At the r2SCANh level, ZnTe in P63mc (-0.5% uniaxial strain along [0001]) shows a calculated minimum direct energy gap of 2.564 eV. As measured, unstrained ZnTe (F-43m) has a band gap of 2.39 eV (2 K).
According to PBE, cubic Mn3CuZn4 in Im-3m (-3% equibiaxial strain in (111), other strain components zero) (remark: doubtful) has a mean in-plane stress σ∥ (positive = tensile) of -9.675 GPa.
At the PBE+U level, LuNiBi in F-43m (on the lattice of LuNiSb) shows a bulk modulus B of 111 GPa.
At the r2SCAN level, trigonal Co2Al in P-3m1 shows a calculated density of 7.002 g/cm³, an average nearest-neighbor distance ⟨dNN⟩ of 2.435 Å, an a-axis length of 4.016 Å, a lattice constant c of 4.918 Å and an average Co-site bond length (14 nearest neighbors) of 2.622 Å.
According to PET-OMat-S (machine-learned potential), orthorhombic TiMoAl4 in Amm2 (+2% (010) biaxial strain) has an average volume per atom of 15.8 Å3/atom.
According to PET-OMat-S (machine-learned potential), TaNbCo6 in P-6m2 (+2.4% uniaxial strain along [0001]) has an average volume per atom of 12.2 Å3/atom.
At the PBE+D3(BJ) level, monoclinic NbMo3Se8 in Pm shows an average Se-site bond length (3 nearest neighbors) of 2.572 Å.
At the HSE06 level, monoclinic K2PbGeO4 in C2 shows a calculated minimum direct energy gap of 4.105 eV.